Q: What does HSE06@PBE give for Ba2BiTaO6 (Amm2) (using the Pb2BiTaO6 cell parameters)?
A: The theoretical Eg is 1.61 eV.
Experimentally, Ba2BiTaO6 (R-3) has a band gap of 3.2 eV (film, 40 nm, optical absorption).

Task: estimate the rev-vdW-DF2 result for Zn2Ge3Cu3O8 (P4mm).
Answer: theoretical Eg 0.00 eV

Q: What does GW (G0W0@PBE) give for BaTiO3 (Amm2)?
A: The theoretical Eg is 4.03 eV.
As measured, BaTiO3 (tetragonal, P4mm) has a band gap of 3.26 eV (298 K).

Task: estimate the AM05 result for Sr2BiTaO6 (R-3).
Answer: theoretical Eg 2.41 eV

Task: estimate the DFT (r2SCAN) result for aluminum phosphide (AlP) (R-3m) (using the GaP cell parameters).
Answer: theoretical Eg 0.82 eV
When unstrained AlP (F-43m) is measured, the band gap is 2.45 eV (300 K, indirect).

Task: estimate the HSEsol result for rock-salt gallium nitride (Fm-3m).
Answer: theoretical Eg 1.76 eV
Measurements on GaN (hexagonal, P63mc) find a band gap of 3.4 eV.

Q: What does PBE0@PBE give for BaH2 (Pnma)?
A: The theoretical Eg is 4.48 eV.

Task: estimate the DFT (PBE) result for NiAs2 (C2/c).
Answer: theoretical Eg 0.30 eV
In experiments on NiAs2 (β, rammelsbergite, marcasite type, Pnnm), the band gap is 0.05 eV (ceramic, thermal gap, approximate, from data at 400-500 K, resistivity vs temperature).

Task: estimate the DFT (PBE) result for CsCl-type cesium auride (Pm-3m).
Answer: theoretical Eg 1.08 eV
As measured, it has an optical gap of 2.6 eV (CsCl type, 298 K).

Q: What does DFT (PBE) give for barium manganite (BaMnO3) (P6_3cm) (+1% strain along [0001], no Poisson relaxation)?
A: The theoretical Eg is 0.38 eV.

Task: estimate the DFT (PBEsol) result for Pb2Ge5Si5 (P3m1).
Answer: theoretical Eg 0.00 eV

Q: What does rev-vdW-DF2 give for WCrTe4 (P-6m2) ((0001) plane strained biaxially by +2.4%, remaining dimensions unchanged)?
A: The theoretical Eg is 0.00 eV.

Q: What does vdW-DF-cx give for RuCu2Al6 (I4/mmm) (external pressure of 4.5 GPa)?
A: The theoretical Eg is 0.00 eV.

Q: What does DFT (PBEsol) give for Au6CdZrSe6 (R3)?
A: The theoretical Eg is 0.43 eV.

Task: estimate the GW (G0W0@PBE) result for InAl2Sb3 (P3m1) (+1% [0001] uniaxial strain) (remark: doubtful: the step to a band edge, which was taken from another method's bands, may not hold here).
Answer: theoretical Eg 1.11 eV

Task: estimate the LDA (VWN) result for boron nitride (BN) (Fmm2) ((010) plane strained biaxially by +2.4%, remaining dimensions unchanged).
Answer: theoretical Eg 3.08 eV
In the lab, unstrained BN (phase not stated) shows a band gap of 5.9 eV (298 K).

Q: What does hybrid DFT (HSE06) give for LaGaO3 (Imma)?
A: The theoretical Eg is 4.87 eV.
When LaGaO3 (orthorhombic perovskite, Pnma) is measured, the band gap is 4.4 eV.

Task: estimate the PBE+SOC result for Sn3S4Se2 (P-3m1).
Answer: theoretical Eg 0.64 eV

Q: What does DFT (PBEsol) give for V (Im-3m) (at 3 GPa)?
A: The theoretical Eg is 0.00 eV.
Measurements on V (Im-3m) at ambient pressure find a band gap of 0 eV (a metal, no gap).

Task: estimate the DFT (PBE) result for LaY2ScO6 (R3) (+1% [11-20] uniaxial strain).
Answer: theoretical Eg 4.29 eV

Q: What does DFT (PBEsol) give for AgCu3As4S4 (Pm) (under biaxial strain of -2% in the (001) plane)?
A: The theoretical Eg is 0.00 eV.

Task: estimate the DFT (PBEsol) result for ReO3-type tungsten trioxide (-4.5% strain along [001], no Poisson relaxation).
Answer: theoretical Eg 0.48 eV
In the lab, unstrained WO3 (P21/c) shows a band gap of 2.7 eV.

Q: What does MS2 give for CdHgSe2 (P3m1) (+1.5% strain along [1-100], no Poisson relaxation)?
A: The theoretical Eg is 0.00 eV.

Task: estimate the DFT-LDA result for RbAgF3 (Pm-3m) (relaxed from Cmmm).
Answer: theoretical Eg 0.00 eV

Q: What does GW (G0W0@PBE) give for tetragonal barium peroxide (I4/mmm)?
A: The theoretical Eg is 4.00 eV.

Q: What does PBE+D3 give for AuTe2I (Pmma)?
A: The theoretical Eg is 0.00 eV.

Q: What does DFT (r2SCAN) give for Ru4GeSn3 (R3) (remark: doubtful: so small a gap may close between the k-points)?
A: The theoretical Eg is 0.03 eV.

Task: estimate the mBJ result for Sc3GaO6 (R3).
Answer: theoretical Eg 5.58 eV

Task: estimate the HSE06@PBE result for PbZnI4 (P3m1) (under biaxial strain of -2.4% in the (0001) plane).
Answer: theoretical Eg 1.91 eV

Q: What does SCAN give for cubic rhenium trioxide (Pm-3m)?
A: The theoretical Eg is 0.00 eV.
Measurements on it find a band gap of 0 eV (a metal, no gap).

Task: estimate the GW (G0W0@LDA) result for cubic strontium titanate.
Answer: theoretical Eg 3.27 eV
Measurements on SrTiO3 (Pm-3m) find a band gap of 3.2 eV (powder, photoelectrochemical photocurrent spectrum).

Q: What does optB88-vdW give for D022 TaAl3 (I4/mmm)?
A: The theoretical Eg is 0.00 eV.
As measured, it has a band gap of 0 eV (metallic, no gap).